First-principles data

compound & space group & method & result & observed \\
\hline
Rb$_2$Mo$_2$O$_7$ & P2$_1$/c & r2SCAN+rVV10 & density ρ 4.74 g cm⁻³; energy above the convex hull of competing phases -7 meV/atom; E$_{coh}$ per atom 5.32 eV/atom & - \\
BiSBr & Pnma & PBEsol, harmonic & softest optical mode frequency at q = 0 in GGA-PBEsol (negative if unstable) 25 cm^-1; PBEsol wavenumber of the highest mode at q = 0 with no LO-TO correction 273 cm^-1; lowest cell-doubling zone-boundary phonon frequency from PBEsol (imaginary frequencies given as negative) 16 cm^-1; PBEsol frequency of the most unstable phonon mode (negative, or 0 if no mode is unstable) 0 cm^-1; highest phonon frequency calculated with PBEsol 278 cm^-1; average phonon frequency (PBEsol) 127 cm^-1 & highest zone-centre phonon = 286.7 cm⁻¹ (Raman spectroscopy) \\
Li$_2$Zn$_2$SiTe$_5$ & C2 & r²SCAN & hole effective mass in the heaviest direction 2.70 m0; vertical energy spacing from the valence band edge to the next band below 0.15 eV; minimum energy separation to the next conduction band for states near the CBM 0.65 eV; minimum splitting between the top two valence bands near the VBM 0.09 eV & - \\
BaMg$_2$V$_2$O$_8$ & I4$_1$/acd & r²SCAN & magnetic moment per atom 0.00 μB/atom & - \\